DFT results

1. Al3Br6Sb (P2_1, #4), Be_Al: r2SCAN+rVV10, against HSE06's band edges defect's acceptor level, above the valence-band top 1.46 eV, defect's deepest level, from the nearer band edge 1.46 eV, peak energy of the acceptor's emission 2.06 eV, defect's classical barrier to capture 1.50 eV
2. C2Hf3Te (P6_3/mmc, #194): DFT-r2SCAN magnetic moment 0.0 μB per atom
3. As2FeMo (101) surface (P2_1/m, #11), slab: large: DFT-r2SCAN adsorption energy of H by r2SCAN -0.13 eV, adsorption energy of Cl by r2SCAN -0.96 eV, adsorption energy of H less that of Cl by r2SCAN 0.82 eV
4. Al3Mo4O20W (P-1, #2): r2SCAN+U density 4.11 g/cm³, energy above competing phases 140 meV/atom
5. Al32Co15Zr12 (R-3m, #166), v_Co^×: DFT-r2SCAN change of the net moment by a vacancy 5.93 μB
6. famatinite (Cu3S4Sb), (111) surface: r2SCAN+rVV10 surface energy 0.5 J/m²
7. YBe2B13 (C2/m): DFT-r2SCAN volume 8 Å³ per atom
8. Ca6MnO24ZnZr8 (R3, #146): DFT-r2SCAN bulk modulus 143 GPa
9. Ba3O5Ti (101) surface (P4/ncc, #130): DFT-r2SCAN surface energy 0.7 J/m²
10. Fe3Te4 (R-3), (11-23) surface: DFT-r2SCAN (remark: perhaps lowered by a distortion) surface energy 0.1 J/m²
11. BFeNi (C2, #5): DFT-r2SCAN (remark: the magnetic order is undecided) magnetic moment 0.8 μB per atom
12. GeLi2Se3 (Cmc2_1, #36), element: Se: r2SCAN, with a core hole mean Se 3d5/2 binding energy with a core hole 53.23 eV, range of the Se 3d5/2 binding energies over the sites 0.91 eV
13. Au2C2Ta3 (P-3m1, #164): DFT-r2SCAN volume 14 Å³ per atom
14. Al2Hf2O7 (Fd-3m): DFT-r2SCAN volume 10 Å³ per atom
15. ordered AlAs0.2P0.8 (510) surface (Cmc2_1, #36): DFT-r2SCAN ionization energy 5.8 eV
16. Si5Ta3Zn (C2, #5): DFT (LDA) volume 14 Å³ per atom
17. Hf3Mo2Si3 (P6_3/mcm, #193): DFT-r2SCAN volume 16 Å³ per atom
18. CdF3H2NZn (001) surface (P2_1, #4): DFT-r2SCAN ionization energy 6.4 eV
19. AgCsHfTe3 (P2_1/m, #11), v_Ag^×: r2SCAN+rVV10 change of the net moment by a vacancy 0.00 μB
20. Bi2CuNi (10-13) surface (P-3m1, #164), no spin: DFT-r2SCAN surface energy 0.7 J/m²
21. CaMg3Te4 (P-3m1, #164): r2SCAN+rVV10 formation energy -1.1 eV per atom
22. Mg4Al11O20 (R-3m): DFT-r2SCAN magnetic moment 0.0 μB per atom
23. O4Tl4Zr (P-1, #2): DFT-r2SCAN density 8.15 g/cm³, energy above competing phases 110 meV/atom, cohesive energy 4.40 eV/atom
24. MnO5Sn2 (P-1, #2): DFT-HSE06 largest atomic moment 4.09 μB, magnetisation 0.00 T, lead of parallel spins over the best other order -4 meV per magnetic atom
25. ordered Hf0.5Ti0.5O2 (P2_1/c, #14): DFT-r2SCAN bulk modulus 117 GPa; vs lab value: Hf0.5Ti0.5O2 (columbite-type (alpha-PbO2), disordered cations, Pbcn): bulk modulus = 147 GPa (ceramic, 300 K, high-pressure x-ray diffraction)
26. As2Pd4Tl (R-3m, #166): DFT-r2SCAN magnetic moment 0.0 μB per atom
27. Zr15Ni16Sn16Sb (I-43m): DFT-r2SCAN (remark: the magnetic order is undecided) magnetic moment 0.0 μB per atom
28. Bi2O6SnTl2 (P-3, #147): r2SCAN+rVV10 formation energy -1.3 eV per atom
29. Ba3O3Pb2 (I4/mmm, #139): r2SCAN+rVV10 volume 24 Å³ per atom
30. Ba2LuH3O2 (Cccm): an estimate of Ce³⁺'s light (PBEsol ΔSCF and a learned potential's force constants) estimated Stokes shift of Ce³⁺ 0.29 eV, estimated width of each of Ce³⁺'s two emission bands at 300 K 273 meV
31. AgFeO8W2 (P2/c, #13): r2SCAN+U magnetic moment 0.0 μB per atom
32. Cr3Si-type Nb3Pt (211) surface: DFT-r2SCAN surface energy 2.5 J/m²